Calculated properties

[MACE-MPA-0 (machine-learned potential)] ZnCdGa2O5 (R3m), 1 + 1 superlattice: formation enthalpy = -1.6 eV per atom
[PBEsol+DMFT] Mo2AsP (Pmm2), 2 + 2 superlattice: maximum long-time d-shell magnetic moment in the paramagnetic phase = 0.112 Bohr magnetons, largest unscreened (instantaneous) d-shell local moment = 1.745 Bohr magnetons, quasi-particle mass in units of the bare band mass = 1.104
[HSE06] CuInSeS (Pmm2), 1 + 1 superlattice: directionally averaged hole effective mass (harmonic mean) = 0.366 m₀
[HSE06] Ga2Se2Te (I41md): average volume per atom = 29 Å³/atom [experiment: volume 28.26 Å³/atom (diffraction)]
[r2SCAN] Hf2CuPd (Pmm2), 3 + 3 superlattice: average nearest-neighbor distance around Cu (CN = 14) = 2.940 angstrom
[DSH] hexagonal Gd2O3 (P-3m1): net magnetic moment μ = 2.8 μ_B/atom
[PBEsol] Sn3Pb3Se2Te4 (Pm): formation enthalpy = -0.4 eV per atom
[r2SCAN] LuHfMnNi2 (Pmmn), 2 + 2 superlattice: average nearest-neighbor distance around Lu (CN = 15) = 3.081 angstrom